Computed values

At the OFR2 level, Sc<sub>2</sub>As (No. 129) shows a density of states within about 0.2 eV of the Fermi level of 0.781 states/eV per atom. Experiment gives GdGa2 (P6/mmm) a formation enthalpy of -218.4 kJ/mol (high-temperature direct synthesis calorimetry). At the PBEsol level, GdGa2 (P6/mmm) shows a formation energy of -0.70 eV per atom.